[transition-state theory on r²SCAN+rVV10 (no better than guessing on published processes)] bare W(110) vs. methylated a-SiO2 as a SiOCH model (2.8 nm⁻² Si-CH3, 1.4 nm⁻² OH), initial uptake of bis(ethylcyclopentadienyl)ruthenium after the inhibitor acetic acid (100 Pa; a full layer wherever it stays), at 10 Pa precursor (remark: this method missed its lab check on sticking probabilities; first steps on ideal surfaces, not a film's selectivity; one patch of a glass that a learned potential made; the slab may have a lower form; this approach missed its lab check on selectivity; uptake on W(110) is rough): log10[uptake rate on W(110) / uptake rate on SiOCH] at 150 °C = -10.5, log10[uptake rate on W(110) / uptake rate on SiOCH] at 250 °C = -9.7, log10[uptake rate on W(110) / uptake rate on SiOCH] at 350 °C = -9.0
[r²SCAN+rVV10 on r²SCAN geometries] added La atom in a-SiO2, net charge +1, Fermi energy at midgap, cell average over ground-state sites (remark: not checked against measurements; a learned potential made the glass): heat of solution relative to bulk La = -1.75 eV, solution energy relative to an isolated La atom = -5.96 eV
[harmonic transition-state theory on optB88-vdW//rev-vdW-DF2] the reaction CH2N(CH2)CHC* → CH2N(CH)CHC* + H* on Ni-terminated δ-Ni2Si(100) (axes b < a < c) (remark: the same calculation in rev-vdW-DF2 missed its lab check on barriers): log10(kf/s⁻¹) at 200 °C = 5.3, log10(kf/s⁻¹) at 300 °C = 6.7, log10(kf/s⁻¹) at 400 °C = 7.6, log10 of the backward rate constant in site⁻¹ s⁻¹ at 300 °C and unit coverages = 10.6
[HSE06+D3(BJ)] O dangling bond backed by a single Al near the interface of amorphous Al2O3 deposited on monolayer WSe2, within non-crystalline Al2O3, 1.2 Å from interface no. 2 (remark: one site in one model; one charge is only metastable; the defect moves or rebonds away from this site; this method missed its lab check): ε(0/-1) − E_VBM (monolayer WSe2) = -1.31 eV, transition level below conduction band of monolayer WSe2 (0/-1) = 3.06 eV, thermodynamic charge-state transition energy (0/-1) measured from the valence band top of amorphous Al2O3 = 0.91 eV, E_CBM(a-Al2O3) − ε(0/-1) = 4.53 eV
[r²SCAN] a-GaZnO (Ga:Zn = 1:1), O atom (bonded to 3 Ga; 2.85 Å from the defect) at an O vacancy (charge 0; the missing O was bonded to 1 Ga and 2 Zn; nearest metals Ga at 1.4 Å, Zn at 1.6 Å, Zn at 2.2 Å, Ga at 3.1 Å and Ga at 3.5 Å) (remark: not checked against measurements; a learned potential made the glass; with the core hole its sign may differ): initial-state chemical shift of the O 1s binding energy from its mean in the defect-free film = -0.36 eV, initial-state oxygen 1s core-electron binding energy minus that of the same atom without the defect = -0.24 eV
[r²SCAN] wurtzite BeO (P63mc), F on O's site next to interstitial H, charge 0, atom: O with 4 Be at 1.63 to 1.67 Å, 2.7 Å from the defect: net Bader charge on O in the ground state = -1.72 e, change in O Bader charge relative to the perfect crystal = 0.00 e
[PBEsol ΔSCF on r²SCAN+rVV10 geometries] clean W(110) surface, surface W atom (bonded to 10 W, and to C of the adsorbate; level with the adsorbate-free surface's top heavy atom) beside intact adsorbed EtCOOH, adsorbed at an areal density of 0.88/nm² (remark: its lab check passed, but had no case like this): W 4f7/2 core-electron binding energy (CEBE) from EF on a scale anchored to one measured line = 31.12 eV, W 4f7/2 BE shift from the substrate signal = -0.27 eV
[B3LYP-D4/C-PCM] first transition state in SiBN etching by aqueous HF with H3O⁺, modeled as Si-N bond breaking in the Si(OH)3-NHBH2 cluster, 3 further explicit waters, etchant at 1 mol/L, its parts already together, associative path; at this point: Si-F forms and 3 H transfers: length of the Si–N bond to the leaving group = 1.738 Å, imaginary frequency magnitude = 188 cm^-1, bond-forming Si–F distance = 2.225 Å, ∠(incoming group···central atom–leaving group) = 81 °
[rev-vdW-DF2] bare Ru(0001), ordered monolayer of the carboxylic acid C7H6O2 (R-COOH → RCOO* + ½ H2, R = phenyl), 4.54 molecules per nm², 2 per cell: average number of molecule–surface bonds = 2 per molecule, mean molecule–substrate oxygen–ruthenium bond distance = 2.08 Å
[r²SCAN+rVV10] clean Si(111)-2×2 with adatoms, gain peak (mostly the symmetric Ge-H stretch of GeH3 bonded to Si) in the infrared difference spectrum (after less before, reacting groups only, field normal to the surface, 20 cm-1 line width) of the step GeH4(g) → GeH3* + H* (at an adatom and the nearest rest atom (bare Si and bare Si)), slab model with a cell area of 1.5 nm² (remark: the product may have lower forms): harmonic vibrational wavenumber ν̃ = 2123 cm^-1
[scalar-relativistic Hartree-Fock] free pair of neutral rubidium and indium atoms, lowest state found, referenced to the free atoms (remark: not checked against measurements): E_int at R = 0.7 Å = 923.8 eV, E_int at R = 0.8 Å = 563.8 eV, E_int at R = 0.9 Å = 347.3 eV, E_int at R = 1 Å = 221.3 eV, E_int at R = 1.1 Å = 146.3 eV, E_int at R = 1.2 Å = 99.67 eV
[rev-vdW-DF2//r²SCAN+rVV10] a-Al2O3 with a surface OH coverage of 7.2 per nm², reaction [C2H5O]* + Mo(NtBu)2(NMe2)2 → NMe2* + [C2H5O]Mo(NtBu)2(NMe2) (Mo(NtBu)2(NMe2)2 = bis(tert-butylimido)bis(dimethylamido)molybdenum) at a full inhibitor layer of ethanol (bound by EtOH + OH* → C2H5O* + H2O; 5.4 per nm²), less one molecule per cell,, 1.11 nm² periodic slab model (remark: not checked against measurements; one patch of a glass that a learned potential made; the slab has a lower form): overall reaction energy, separated reactants to separated products = 0.37 eV
[optB88-vdW//rev-vdW-DF2] dissociation of adsorbed MoO2Br2 into adsorbed MoO2Br and Br on O-precovered Mo(110) (10.7 O atoms per nm²), periodic surface cell of 1.12 square nanometres (remark: the same calculation in rev-vdW-DF2 missed its lab check on clean surfaces' barriers; the layer has a lower arrangement that the search missed; the barrier may be too high, as the path starts above the reactants' lowest state; the layer rearranges into a higher form than its reference, and a lower one may exist): Ea,app (from the gas-phase reactant) = -2.23 eV, difference in gas-referenced transition-state energy between the covered and clean surfaces (covered − clean) = 2.89 eV
[transition-state theory on ωB97M-V//r²SCAN+rVV10] amorphous MoO3 with 4.1 OH per nm² (a model of molybdenum's native oxide), reaction O-H* + MoO2Cl2 → O-MoO2Cl* + HCl, 1.46 nm² cell, gas at 10 Pa (remark: r2SCAN+rVV10 missed its lab check on sticking probabilities; an upper limit; from a constrained structure, not a true saddle; one patch of a glass that a learned potential made; with estimated vibrations): log10 of the net rate per site in s⁻¹ at 150 °C, ignoring competing reactions = -5.3, log10 of the net rate per site in s⁻¹ at 250 °C, ignoring competing reactions = -4.4, log10 of the net rate per site in s⁻¹ at 350 °C, ignoring competing reactions = -3.7, log10 of the net rate per site in s⁻¹ at 450 °C, ignoring competing reactions = -3.2
[r²SCAN] amorphous multicomponent oxide with In, Ga and Zn cations in a mole ratio of 3:1:1, Zn atom (bonded to 4 O; 2.71 Å from the defect) at interstitial H (charge -1; as H on metal; nearest metals Ga at 1.7 Å, In at 1.8 Å, Zn at 2.7 Å, In at 3.2 Å and In at 3.3 Å) (remark: not checked against measurements; a learned potential made the glass; usually not the lowest form at this charge; without the cell's charged background, about 0.2 eV higher per unit of positive charge; with the core hole its sign may differ): initial-state chemical shift of the Zn 1s binding energy from its mean in the defect-free film = 0.11 eV, initial-state zinc 1s core-electron binding energy minus that of the same atom without the defect = 0.01 eV
[r²SCAN with a full core hole] amorphous multicomponent oxide with In, Ga and Zn cations in a mole ratio of 2:1:2, O atom (neighbours Ga at 1.80 Å (which has 4 O), In at 2.11 Å (5 O), In at 2.17 Å (5 O); 1.6 Å from the defect) at an O vacancy (charge +2; the missing O was bonded to 2 In, 1 Ga and 1 Zn; nearest metals Zn at 2.0 Å, Ga at 2.4 Å, In at 2.4 Å, In at 2.4 Å and Zn at 3.2 Å) (remark: such values missed their lab check; a learned potential made the glass; includes a lasting rearrangement of the glass): O K-edge NEXAFS onset shift referenced to the same atom without the defect = 0.15 eV, centre-of-gravity shift of the O K-edge absorption spectrum with respect to the same atom in the defect-free cell = 0.04 eV
[r²SCAN+rVV10 on rescaled r²SCAN geometries] cobalt monosilicide (CoSi) (P213), O bound to the Co vacancy, 2 Si and 1 Co around the O atom, energy to form the vacancy counted, O2 gas as the O source, removed Co placed in a pure Co reservoir (remark: not checked against measurements): E_sol (no ZPE) = 0.72 eV, solution energy including r2SCAN zero-point energy = 0.76 eV
[GGA-PBEsol] Zn/Ta-substituted TiO2 with the α-PbO2 crystal structure (1 Ti-site Zn and 2 Ti-site Ta per 8 f.u.), most stable configuration found, fully relaxed cell (remark: the same calculation in r2SCAN+rVV10 missed its lab check; these methods wrongly put other TiO2 phases below rutile; the α-PbO2-type cell's phonons weren't tested): E − E_rutile = -23.4 meV per formula unit
[rev-vdW-DF2 on r²SCAN+rVV10 geometries] organosilicate glass (SiCOH) with CH2 as a quarter of its bridges (modelled as Si32C16O48H32), reaction Si-O + HBr → Si-Br + H-O of one molecule with one Si-O bond, at one 1.63 Å bond picked for a low transition state, with the attacked Si bonded to 3 O and 1 C, and the leaving O to 2 Si at an angle of 130° to the bond (remark: not checked against measurements; the glass is a bond-switching model): pre-reactive complex energy relative to the separated reactants (free molecule and empty glass) = -0.25 eV
[rev-vdW-DF2] Ti_Ir defect 0.3 Å beneath the Al/Ir-terminated (110) surface of IrAl (remark: this method missed its lab check on pure metals): substitution energy of Ti for Ir relative to bulk Ti and bulk Ir = 0.28 eV, ΔE_seg (this site minus the equivalent site at 4.4 Å depth) = -1.26 eV
[transition-state theory on ωB97M(2)//PBE0-D3(BJ)] gas-phase reaction Ta(NMe2)5 + H2 → TaH(NMe2)4 + HNMe2 (remark: not checked against measurements): log10 of the rate per molecule in s⁻¹ at a co-reactant partial pressure of 100 Pa and 200 °C = -6.1, log10 of the rate per molecule in s⁻¹ at a co-reactant partial pressure of 100 Pa and 300 °C = -4.4, log10 of the rate per molecule in s⁻¹ at a co-reactant partial pressure of 100 Pa and 400 °C = -3.2
[rev-vdW-DF2] reaction Co(cyclo[C(CHCH3)CHCHCHCH])(EtCp)* → Co(EtCp)* + cyclo[C(CHCH3)CHCHCHCH]* on Co(0001) (remark: this method missed its lab check): activation barrier relative to the adsorbed reactant = 0.82 eV
[DD-PBE0 + transition-state theory with r²SCAN prefactors] V_OH defect (one H inside an O vacancy) in a-In-Ga-Zn-O with In:Ga:Zn = 1:4:1, site-averaged value (remark: a learned potential made the glass; not checked against measurements): order of magnitude (log10) of the per-second rate of the lowest-barrier hop from H on metal to hydroxyl at 100 °C, charge +1 = -4.4, order of magnitude (log10) of the per-second rate of the lowest-barrier hop from H on metal to hydroxyl at 250 °C, charge +1 = 0.6, order of magnitude (log10) of the per-second rate of the lowest-barrier hop from H on metal to hydroxyl at 400 °C, charge +1 = 3.4
[HSE] α-gallium sesquioxide, aluminum substituting for gallium, neutral charge state: on-site force constant of Al along the softest direction = 16.1 eV/Å², on-site force constant of Al along the intermediate principal axis = 18.5 eV/Å², on-site spring constant k_max of aluminum in the direction of greatest stiffness = 18.5 eV/Å²
[LAK on r²SCAN geometries] amorphous InGaZnO4, O atom (bonded to 2 Ga and 1 Zn; 3.94 Å from the defect) at an O vacancy holding two H (charge +2; as one H on metal and a hydroxyl; the missing O was bonded to 3 In and 1 Zn; nearest metals In at 1.8 Å, Zn at 2.0 Å, In at 2.4 Å, In at 2.6 Å and Ga at 3.5 Å) (remark: such values missed their lab check; a learned potential made the glass; includes a lasting rearrangement of the glass): C_Q(¹⁷O) = 5.43 MHz
[RPBE//r²SCAN+rVV10] SnF4(001), reaction Sn(CH3)3* + F* → Sn vacancy + SnF(CH3)3(g) at a top Sn atom (originally bonded to 6 F), 1.65 nm² cell (remark: not checked against measurements; a state may be metastable): etch product desorption energy = 1.03 eV
[transition-state theory with Eckart tunneling on ωB97M-V//ωB97X-D3(BJ)] the gas-phase ligand exchange Pt(MeCp)(CH3)3 + AlI3 → Pt(MeCp)(CH3)2I + Al(CH3)I2 (remark: not checked against measurements): log10 k_HPL at 100 °C (k in cm³/molecule/s) = -23.6, log10 k_HPL at 200 °C (k in cm³/molecule/s) = -22.2, log10 k_HPL at 300 °C (k in cm³/molecule/s) = -21.2, log10 k_HPL at 400 °C (k in cm³/molecule/s) = -20.5
[binary-encounter-Bethe (BEB) theory on Hartree-Fock orbitals with an ωB97M-V threshold] gaseous SF4Br, name: bromotetrafluorosulfur (remark: not checked against measurements; a species has a lower, rearranged form): total electron-impact ionization cross section at the peak = 9.92 Å², electron energy at the ionization cross section maximum = 96 eV
[ωB97M-V//ωB97X-D3(BJ)] gaseous SeF, name: selenium monofluoride: EA_ad = 2.20 eV
[PBEsol ΔSCF on r²SCAN+rVV10 geometries] low-cristobalite SiO2 (101) facet terminated by single silanols at 4.9/nm², surface O atom (bonded to Si, and to Zr of the adsorbate; 0.4 Å below the adsorbate-free surface's top heavy atom) beside the adsorbed product of the step Zr-O-H* + HfCl4 → Zr-O-HfCl3* + HCl (earlier: ZrCl4 binds at O-H and loses Cl as HCl, then H2O replaces the grafted group's Cl with OH, releasing HCl (three times)), adsorbed at an areal density of 0.61/nm² (remark: its lab check passed, but had no case like this; the product may have lower forms): O 1s core-electron binding energy (CEBE) from the adsorbate-free substrate's vacuum level on a scale anchored to one measured line = 537.30 eV, O 1s BE shift from the substrate signal = -0.64 eV
[ωB97M-V//ωB97X-D3(BJ)] gaseous RuOCl2, name: dichlorooxoruthenium (remark: a ground state's spin is unsure): contribution of ruthenium 4d atomic orbitals to the molecular orbital that loses an electron on vertical ionization = 59 %, contribution of chlorine 3p atomic orbitals to the molecular orbital that loses an electron on vertical ionization = 40 %, RMS radius of the vertically ionized orbital = 1.6 Å
[r²SCAN] Hf2GaSb3 (P-4m2): a = 3.909 Å, lattice parameter c = 8.687 Å [lab value: a = 3.898, c = 8.627 Å (X-ray powder diffraction)]